First-principles data

We ran DFT (r2SCAN) on hexagonal LaCO₃F (P-62m) and found that its volume per atom is 12.5 Å^3/atom.
We ran DFT (r2SCAN) on orthorhombic chromium iridium boride Cr₂Ir₃B₅ (Imm2) and found that its volume per atom is 10.0 Å^3/atom.
When Ba2PO3N (Pnma) is calculated with DFT (r2SCAN), the volume per atom is 16.0 Å^3/atom.
When monoclinic intermetallic Ti₅In₂ (C2/m) is calculated with DFT (r2SCAN), the volume per atom is 18.5 Å^3/atom.
We ran DFT (r2SCAN) on cubic lithium tantalum oxide LiTaO₃ (P2₁3) and found that its volume per atom is 10.7 Å^3/atom. In experiments on LiTaO3 (R3c), the volume is 10.56 Å³/atom (diffraction).
When monoclinic cesium sodium magnesium telluride CsNaMgTe₂ (C2/m) is calculated with r2SCAN+rVV10, the volume per atom is 37.7 Å^3/atom.
When orthorhombic intermetallic Sr₆MgAl₂ (Immm) is calculated with DFT (r2SCAN), the volume per atom is 41.4 Å^3/atom.
We ran r2SCAN+U on trigonal barium magnesium plutonium oxide Ba₃MgPu₂O₉ (P-3m1) and found that its volume per atom is 15.4 Å^3/atom.
We ran DFT (r2SCAN) on tetragonal yttrium platinum copper silicide YPtCuSi₂ (P4/nmm) and found that its volume per atom is 16.6 Å^3/atom.
We ran DFT (r2SCAN) on tetragonal calcium magnesium zinc oxide CaMgZn₂O₄ (I-42m) and found that its volume per atom is 12.9 Å^3/atom.
We ran DFT (r2SCAN) on Ba2(OH)2BrCl (P3m1) and found that its volume per atom is 22.9 Å^3/atom.
We ran DFT (r2SCAN) on orthorhombic ordered Ba₁.₅Sr₀.₅In (Pmc2₁) and found that its volume per atom is 43.3 Å^3/atom.
When rhombohedral intermetallic BaLa₂Mg₂In₂ (R-3m) is calculated with DFT (r2SCAN), the volume per atom is 33.0 Å^3/atom.
When monoclinic InLi₄SbO₆ (C2) is calculated with DFT (r2SCAN), the volume per atom is 10.0 Å^3/atom.
When rhombohedral magnesium cobalt boride Mg₃Co₇B₂ (R-3m) is calculated with DFT (r2SCAN), the volume per atom is 11.9 Å^3/atom.
When orthorhombic intermetallic Ba₃Sr₂Ag₃ (Cmcm) is calculated with DFT (r2SCAN), the volume per atom is 40.1 Å^3/atom.
When trigonal cesium lithium thorium bromide CsLiThBr₆ (P-31c) is calculated with r2SCAN+rVV10, the volume per atom is 39.9 Å^3/atom.
When Li3Mg2RuO6 (C2/m) is calculated with DFT (r2SCAN), the volume per atom is 9.1 Å^3/atom.
When Zr6Pd5Pt (P-1) is calculated with DFT (r2SCAN), the volume per atom is 18.6 Å^3/atom.
When tetragonal lanthanum iridium palladium arsenide La₂Ir₄PdAs₃ (P-4m2) is calculated with DFT (r2SCAN), the volume per atom is 18.7 Å^3/atom.
When triclinic C₃₄H₂₆ (P-1) is calculated with r2SCAN+rVV10, the volume per atom is 9.3 Å^3/atom. As measured, C34H26 (P-1) has a volume of 10.18 Å³/atom (293 K, diffraction).
When monoclinic intermetallic Ni₂Pt₈Ga (C2/m) is calculated with DFT (r2SCAN), the volume per atom is 14.5 Å^3/atom.
When triclinic intermetallic Au₁₃Al₂ (P-1) is calculated with DFT (r2SCAN), the volume per atom is 17.3 Å^3/atom.
When tetragonal intermetallic Co₃RuIr₄ (P4/mmm) is calculated with DFT (r2SCAN), the volume per atom is 12.9 Å^3/atom.